DFT results

crystal & symmetry & case & theory & remark & result & observed \\
\hline
Al2SeS & P-6m2, #187 & P replacing S, on 1 of 8 sublattice sites & PBE+D3(BJ) & - & computed widest gap near the Fermi level 0.917 eV; computed gap between filled and empty levels 0.000 eV & - \\
InGaAl2N4 & Cm, #8 & - & PBEsol0 & - & computed widest gap near the Fermi level 3.689 eV; computed gap between filled and empty levels 3.689 eV & - \\
MgCd2ZnTe4 & P1 & neutral Cd-on-Mg antisite, 32-atom cell & DFT (PBE) & - & computed widest gap near the Fermi level 0.926 eV; computed gap between filled and empty levels 0.926 eV & - \\
SnSi3C4 & P3m1, #156 & N replacing C (site 3 of 4), 25% N doping & DFT (PBE) & - & computed widest gap near the Fermi level 0.276 eV; computed gap between filled and empty levels 0.000 eV & - \\
B4 magnesium oxide & - & Al replacing Mg, on 1 of 18 sublattice sites & mBJ & - & computed widest gap near the Fermi level 5.229 eV; computed gap between filled and empty levels 0.000 eV & undoped MgO (rock-salt, Fm-3m): band gap 7.8 eV (approximate) \\
HfZrN2O & Cm, #8 & neutral Hf vacancy (site 1 of 3), 30-atom supercell & HSE06@PBE & doubtful & computed widest gap near the Fermi level 1.520 eV & - \\
Ga2S2Se & Cc & - & rSCAN & - & computed widest gap near the Fermi level 1.566 eV; computed gap between filled and empty levels 1.566 eV & - \\
Mo4SSeTe6 & Pm, #6 & Sb replacing Te (site 1 of 6), 8.33% Sb doping & DFT-LDA & - & computed widest gap near the Fermi level 0.257 eV; computed gap between filled and empty levels 0.000 eV & - \\
CdZnSeS & Pmm2 & As substituting for S, 1 in 8 & DFT (PBE) & - & computed widest gap near the Fermi level 0.778 eV; computed gap between filled and empty levels 0.000 eV & Cd0.5Zn0.5S0.5Se0.5 (wurtzite, P63mc): band gap 2.45 eV (film, 300 K, optical transmission) \\
Al5P4As & Cm, #8 & neutral Al vacancy (next to 1 As and 3 P), 30-atom supercell & HSE06 hybrid DFT & doubtful: the moment doesn't fit the electron count, so bands are partly filled on this k-mesh & computed widest gap near the Fermi level 1.054 eV; computed gap between filled and empty levels 0.000 eV; net spin moment of the cell 2 μB; largest spin moment on one atom 0.306 μB & - \\
stishovite (silica) & P42/mnm, #136 & N replacing O, biaxial ε∥ = +1% on (001), doping level 1/16 & HSE06@PBE & - & computed widest gap near the Fermi level 3.910 eV; computed gap between filled and empty levels 2.741 eV; net spin moment of the cell 1 μB; largest spin moment on one atom 0.287 μB & undoped SiO2 (P42/mnm): optical gap 8.75 eV (single crystal, 290 K, optical absorption threshold) \\
GaAl2N3 & P3m1 & Sn substituting for Ga, 1 in 4 & r2SCAN meta-GGA & - & computed widest gap near the Fermi level 2.772 eV; computed gap between filled and empty levels 0.000 eV & GaAl2N3 (alloy, P63mc): band gap 4.87 eV (film, optical transmittance and reflectance) \\